DFT results

CdZn5S5Se (space group P3m1) / RS-DDH / computed band gap 2.68 eV
cubic In₂CaGe (space group Fm3̄m, no. 225) / DFT (PBEsol) / formation energy -0.16 eV per atom
CdGeP₂ chalcopyrite / DD-r2SCANH / computed smallest direct gap 1.632 eV / median energy of the optical transitions 4.533 eV [observed: band gap 1.8 eV]
orthorhombic Ag₂CuF₄ (space group Cmce, no. 64), under biaxial strain of +1% in the (001) plane / RS-DDH / net magnetic moment 0.14 μB per atom